First-principles data

Within DFT (PBEsol), HfTiO4 (space group P-421m) (+0.5% biaxial strain in the (001) plane) is found to have an a of 4.727 angstrom, a lattice parameter c of 6.131 angstrom, a mass density of 7.039 g/cm3, a mean nearest-neighbour distance of 1.971 angstrom, a shortest Ti–neighbor distance in the first coordination shell of 1.939 angstrom and a longest Ti–X distance (X = first-shell neighbor) of 2.017 angstrom. In the lab, unstrained HfTiO4 (Pbcn) shows a density of 7.21 g/cm³.

Within DFT (PBEsol), SmNiRuGe₂ (space group I4̄m2) (at 3 gigapascals) is found to have an a of 3.990 angstrom, a lattice parameter c of 10.43 angstrom, a mass density of 9.107 g/cm3, a mean nearest-neighbour distance of 2.527 angstrom, a shortest Sm–neighbor distance in the first coordination shell of 3.110 angstrom and a longest Sm–X distance (X = first-shell neighbor) of 3.283 angstrom.

Ag₂CuIn₂ (space group C2/m) (biaxial ε_∥ = -1.5%, (010) plane) was studied in DFT (r2SCAN), where its a equals 10.73 angstrom, its cell parameter along the b axis equals 3.068 angstrom, its lattice parameter c equals 7.136 angstrom, its mass density equals 9.187 g/cm3, its mean nearest-neighbour distance equals 2.679 angstrom and its shortest Cu–neighbor distance in the first coordination shell equals 2.660 angstrom.

R-Nb₂O₅ (space group C2/m) (under uniaxial strain of +2.4% in the [001] direction) was studied in hybrid DFT (HSE06), where its a equals 12.75 angstrom, its cell parameter along the b axis equals 3.806 angstrom, its lattice parameter c equals 4.062 angstrom, its mass density equals 4.477 g/cm3, its mean nearest-neighbour distance equals 1.837 angstrom and its shortest Nb–neighbor distance in the first coordination shell equals 1.749 angstrom. When unstrained Nb2O5 (phase not stated) is measured, the density is 4.47 g/cm³ (theoretical (fully dense)).

Within DFT (r2SCAN), D023 MnPd₃ (space group I4/mmm) (biaxial ε_∥ = -1.5%, (001) plane) is found to have an a of 3.859 angstrom, a lattice parameter c of 15.94 angstrom, a mass density of 10.47 g/cm3, a mean nearest-neighbour distance of 2.728 angstrom, a shortest Mn–neighbor distance in the first coordination shell of 2.729 angstrom and a longest Mn–X distance (X = first-shell neighbor) of 2.789 angstrom. Measurements on unstrained MnPd3 (long-period Cu3Au-type superlattice, I4/mmm) find a = 3.87 Å (powder, neutron diffraction).

BaCo₂Ge (space group P6₃/mmc) (at 1.5 gigapascals) was studied in DFT (PBEsol), where its a equals 4.091 angstrom, its lattice parameter c equals 10.87 angstrom, its mass density equals 6.909 g/cm3, its mean nearest-neighbour distance equals 2.510 angstrom, its shortest Co–neighbor distance in the first coordination shell equals 2.371 angstrom and its longest Co–X distance (X = first-shell neighbor) equals 2.399 angstrom.

Within DFT (r2SCAN), Sr₂RhZn (space group R3m) is found to have an a of 4.344 angstrom, a lattice parameter c of 23.88 angstrom, a mass density of 4.386 g/cm3, a mean nearest-neighbour distance of 2.860 angstrom and a min. NN distance for Rh of 2.508 angstrom.

V₂MoTe₆ (space group C2/m) was studied in r2SCAN+rVV10, where its a equals 17.27 angstrom, its cell parameter along the b axis equals 3.558 angstrom, its lattice parameter c equals 8.025 angstrom, its mass density equals 7.022 g/cm3, its mean nearest-neighbour distance equals 2.626 angstrom and its conventional-cell β equals 112.5 °.

CoTi₂S₄ (space group C2/m) was studied in DFT (r2SCAN), where its a equals 12.48 angstrom, its cell parameter along the b axis equals 3.366 angstrom, its lattice parameter c equals 5.835 angstrom, its mass density equals 4.316 g/cm3, its mean nearest-neighbour distance equals 2.338 angstrom and its conventional-cell β equals 117.3 °. Experiment gives it b = 3.404 Å (neutron powder diffraction, on the paper's own axes).

Within DFT (r2SCAN), Ga₂Al₄P₅As (space group Cm) (biaxial ε_∥ = +1%, (001) plane) is found to have an a of 13.02 angstrom, a cell parameter along the b axis of 3.929 angstrom, a lattice parameter c of 10.92 angstrom, a mass density of 3.138 g/cm3, a mean nearest-neighbour distance of 2.379 angstrom and a shortest Ga–neighbor distance in the first coordination shell of 2.363 angstrom.

CaPdAgSn2 (space group F222) (I-4m2 order) was studied in DFT (r2SCAN), where its a equals 6.457 angstrom, its cell parameter along the b axis equals 6.532 angstrom, its lattice parameter c equals 11.23 angstrom, its mass density equals 6.895 g/cm3 and its mean nearest-neighbour distance equals 2.857 angstrom.

Within DFT (r2SCAN), La₂BiTe (space group Fddd) is found to have an a of 9.296 angstrom, a cell parameter along the b axis of 9.305 angstrom, a lattice parameter c of 13.17 angstrom, a mass density of 7.163 g/cm3 and a mean nearest-neighbour distance of 3.281 angstrom.

Within r2SCAN+D3(BJ), Cu₄HfZrSe₆ (space group Pm) (under uniaxial strain of -1.6% in the [010] direction) is found to have an a of 7.001 angstrom, a cell parameter along the b axis of 3.696 angstrom, a lattice parameter c of 9.981 angstrom, a mass density of 6.525 g/cm3, a mean nearest-neighbour distance of 2.461 angstrom and a shortest Se–neighbor distance in the first coordination shell of 2.440 angstrom.

TiPt2S6 (space group R-3) was studied in HSE06+D3, where its a equals 5.972 angstrom, its lattice parameter c equals 17.07 angstrom, its mass density equals 5.956 g/cm3, its mean nearest-neighbour distance equals 2.382 angstrom, its shortest S–neighbor distance in the first coordination shell equals 2.377 angstrom and its longest S–X distance (X = first-shell neighbor) equals 2.424 angstrom.

Within DFT (PBEsol), CrNi₁₂Sn₃ (space group P4/mmm) is found to have an a of 3.641 angstrom, a lattice parameter c of 14.46 angstrom, a mass density of 9.643 g/cm3 and a mean nearest-neighbour distance of 2.525 angstrom.

MoCr₂Ge (space group Ama2) (at 3 gigapascals) was studied in DFT (r2SCAN), where its a equals 4.640 angstrom, its cell parameter along the b axis equals 6.633 angstrom, its lattice parameter c equals 6.645 angstrom, its mass density equals 8.853 g/cm3, its mean nearest-neighbour distance equals 2.385 angstrom and its shortest Cr–neighbor distance in the first coordination shell equals 2.320 angstrom.

C6H8N2O2 (space group P21/c) (+2% biaxial strain in the (010) plane) was studied in HSE06+D3, where its a equals 4.172 angstrom, its cell parameter along the b axis equals 8.822 angstrom, its lattice parameter c equals 8.960 angstrom, its mass density equals 1.448 g/cm3, its mean nearest-neighbour distance equals 1.162 angstrom and its shortest O–neighbor distance in the first coordination shell equals 1.286 angstrom. As measured, C6H8N2O2 (P21/c) has a = 3.997, b = 8.918, c = 8.925 Å (single crystal, 173 K, single-crystal X-ray diffraction, on the paper's own axes).

Cs₂Rb₂KCuSb₂ (space group R3̄m) (biaxial ε_∥ = +2%, (101̄0) plane) was studied in hybrid DFT (HSE06), where its a equals 6.283 angstrom, its lattice parameter c equals 29.57 angstrom, its mass density equals 3.795 g/cm3, its mean nearest-neighbour distance equals 3.304 angstrom, its shortest K–neighbor distance in the first coordination shell equals 3.917 angstrom and its longest K–X distance (X = first-shell neighbor) equals 4.439 angstrom.

Ti₃Fe₄Ga (space group P4/mmm) was studied in DFT (r2SCAN), where its a equals 2.930 angstrom, its lattice parameter c equals 11.55 angstrom, its mass density equals 7.311 g/cm3 and its mean nearest-neighbour distance equals 2.511 angstrom.

Within DFT (r2SCAN), BaTl2O4 (space group Cmcm) (+1% uniaxial strain along [001]) is found to have an a of 3.528 angstrom, a cell parameter along the b axis of 11.35 angstrom, a lattice parameter c of 11.06 angstrom, a mass density of 9.154 g/cm3, a mean nearest-neighbour distance of 2.282 angstrom and a shortest Ba–neighbor distance in the first coordination shell of 2.634 angstrom.

Sc₂Au₂Zn₃ (space group C2/m) (biaxial ε_∥ = -2.4%, (100) plane) was studied in DFT (r2SCAN), where its a equals 9.721 angstrom, its cell parameter along the b axis equals 4.239 angstrom, its lattice parameter c equals 6.224 angstrom, its mass density equals 9.350 g/cm3, its mean nearest-neighbour distance equals 2.608 angstrom and its shortest Zn–neighbor distance in the first coordination shell equals 2.447 angstrom.

Within DFT (PBEsol), Mn₃AsCl₂Br (space group Pm) (biaxial ε_∥ = -1%, (010) plane) is found to have an a of 6.639 angstrom, a cell parameter along the b axis of 3.892 angstrom, a lattice parameter c of 7.318 angstrom, a mass density of 3.430 g/cm3, a mean nearest-neighbour distance of 2.419 angstrom and a shortest As–neighbor distance in the first coordination shell of 2.442 angstrom.

Within r2SCAN+D3(BJ), TiPtTe₄ (space group P2/m) (at 1 gigapascals) is found to have an a of 5.929 angstrom, a cell parameter along the b axis of 3.929 angstrom, a lattice parameter c of 6.731 angstrom, a mass density of 7.979 g/cm3, a mean nearest-neighbour distance of 2.713 angstrom and a shortest Pt–neighbor distance in the first coordination shell of 2.687 angstrom.

Si₂GeSn (space group P2/m) (biaxial ε_∥ = +1.5%, (010) plane) was studied in DFT (r2SCAN), where its a equals 7.174 angstrom, its cell parameter along the b axis equals 4.044 angstrom, its lattice parameter c equals 7.216 angstrom, its mass density equals 4.164 g/cm3, its mean nearest-neighbour distance equals 2.480 angstrom and its shortest Ge–neighbor distance in the first coordination shell equals 2.443 angstrom.